DFT results

AgNi$_{2}$InSb (space group P3m1) / r2SCAN meta-GGA / volume: 17.0 Å³/atom
Sr$_{4}$Ni$_{3}$PdIn$_{4}$ (space group Pm), +1% biaxial strain in the (010) plane / r2SCAN meta-GGA / volume: 23.9 Å³/atom
NaSbO$_{3}$ (space group Cmcm), +1% uniaxial strain along [010] / SevenNet-l3i5 (machine-learned potential) / volume: 12.0 Å³/atom; vs measured: unstrained NaSbO3 (R-3): volume = 12.92 Å³/atom (diffraction)
Cs2SeS2 (space group Cmc21), -2% uniaxial strain along [001] / HSE06 hybrid DFT / volume: 36.3 Å³/atom
TeBr (space group C2/m) / rev-vdW-DF2 / volume: 33.2 Å³/atom
CrIn (space group P4/nmm) / DFT-LDA (remark: not the ground state; doubtful) / volume: 16.3 Å³/atom
SrO$_{2}$ (space group I4/mmm), at 6 GPa / HSE06 hybrid DFT / volume: 13.2 Å³/atom; vs measured: SrO2 (I4/mmm) at ambient pressure: volume = 13.76 Å³/atom (diffraction)
ordered Si$_{0.5}$Sn$_{0.5}$ (space group Fm-3m) / GFN1-xTB (tight binding) / volume: 19.6 Å³/atom
ordered LaCuAl$_{0.5}$In$_{0.5}$Ga$_{2}$ (space group Pmm2) / HSE06 hybrid DFT / volume: 20.1 Å³/atom
ZnAuAg$_{3}$ (space group Cm) / PET-MAD-S 1.6 (machine-learned potential) / volume: 16.8 Å³/atom
CdZr$_{3}$S (space group Cmcm) / HSE06 hybrid DFT / volume: 20.8 Å³/atom
Hf$_{2}$PtNiSi$_{4}$ (space group Pm) / AM05 / volume: 14.5 Å³/atom
RuPd$_{4}$NiSi$_{3}$ (space group Amm2) / N12 / volume: 13.4 Å³/atom
SbO$_{2}$IF$_{8}$ (space group P2$_{1}$/c), at 4 GPa / rVV10 / volume: 12.3 Å³/atom; vs measured: SbO2IF8 (P21/c) at ambient pressure: volume = 14.60 Å³/atom (diffraction)
AlB$_{2}$ (space group P6/mmm) / WC / volume: 8.6 Å³/atom
YAgSSe (space group P2$_{1}$), at 8 GPa / MACE-MPA-0 (machine-learned potential) / volume: 20.9 Å³/atom
WRe3P6Sb2 (space group Cm) / SevenNet-l3i5 (machine-learned potential) (remark: doubtful: it relaxed to a cell whose proportions differ from the given one's by over 8%) / volume: 16.2 Å³/atom
Rh2Pt3 (space group R-3m) / r2SCAN meta-GGA / volume: 14.7 Å³/atom
YNi$_{2}$Ge$_{2}$ (space group I4/mmm) / r²SCAN+rVV10 / volume: 15.7 Å³/atom
Hf3TiRh4Ge4 (space group Pm) / PET-OMat-S (machine-learned potential) / volume: 16.3 Å³/atom
Pb$_{3}$CdSe$_{4}$ (space group I4/mmm), at 8 GPa / PET-OMAD-S (machine-learned potential) / volume: 24.0 Å³/atom
NaRhBr$_{6}$ (space group R-3) / SevenNet-l3i5 (machine-learned potential) / volume: 30.7 Å³/atom
ordered LaAl$_{0.75}$In$_{0.25}$ (space group C2/m) / r2SCAN meta-GGA / volume: 27.5 Å³/atom
CoNiSn (space group P-62m) / r2SCAN meta-GGA / volume: 13.7 Å³/atom; vs measured: CoNiSn (P63/mmc): volume = 12.76 Å³/atom (diffraction)
ordered Cd$_{0.25}$Mg$_{0.5}$Zn$_{0.25}$S (space group P3m1), P3m1 order with 10% unlike pairs / SevenNet-l3i5 (machine-learned potential) / volume: 23.1 Å³/atom
Pb2MgSTeSe (space group Cm) / MACE-MPA-0 (machine-learned potential) / volume: 28.3 Å³/atom
SrCaSnPbTe$_{4}$ (space group P2/m), +1% uniaxial strain along [010] / r2SCAN meta-GGA / volume: 34.9 Å³/atom
AlVNb$_{2}$O$_{8}$ (space group Cm), no spin / r2SCAN meta-GGA / volume: 12.1 Å³/atom
MoCoNiSi$_{6}$ (space group Imm2) / r2SCAN meta-GGA / volume: 13.7 Å³/atom
Cs$_{2}$LiRhF$_{6}$ (space group Fm-3m) / DFT-LDA / volume: 14.4 Å³/atom
SrEuGa$_{8}$ (space group C2/m) / MACE-MPA-0 (machine-learned potential) / volume: 21.3 Å³/atom
SrGa$_{6}$ (space group Pm-3m) / DFT (PBEsol) / volume: 29.2 Å³/atom